First-principles data

With r2SCAN, we obtain for zinc(II) oxide (I4/m, tetragonal) a volume of 14 Å³ per atom. Measurements on ZnO (P63mc) find a volume of 11.90 Å³/atom (293 K, diffraction).